{"compound": "B1 BeTe", "measured": "BeTe (zincblende, F-43m): band gap = 2.7 eV", "method": "rSCAN", "computed Eg [eV]": 0.00}
{"compound": "ordered K0.75Rb0.25Br", "space_group": "Cmmm, #65", "system": "at the lattice parameters of K3RbCl4", "method": "GGA-PBEsol", "computed Eg [eV]": 4.66}
{"compound": "BaGa3Sr2", "space_group": "P-1, #2", "method": "HSE", "computed Eg [eV]": 0.00}
{"compound": "BaTiS3", "space_group": "Cmmm", "system": "on the lattice of BaHfS3", "measured": "unstrained BaTiS3 (quasi-1D hexagonal, P63cm): band gap = 0.35 eV (polarised infrared transmission)", "method": "GGA-PBEsol", "computed Eg [eV]": 0.00}
{"compound": "Ga2S3", "space_group": "Imm2, #44", "measured": "Ga2S3 (α): band gap = 3.42 eV (77 K, transmission and reflectivity)", "method": "PBE0", "computed Eg [eV]": 3.32}
{"compound": "ordered Ba0.5Sr0.5SnS2", "space_group": "P2/m, #10", "system": "at the lattice parameters of BaSrSn2Se4", "method": "GW (G0W0 from HSE06)", "computed Eg [eV]": 2.22}
{"compound": "AlGaAs2O8", "space_group": "I-4m2", "method": "r²SCAN", "computed Eg [eV]": 3.07}
{"compound": "Cl6Cs2Hf", "space_group": "Fm-3m, #225", "measured": "optical gap = 5.6 eV (powder, photoluminescence excitation maximum of the intrinsic 375 nm emission)", "method": "HSE", "computed Eg [eV]": 5.18}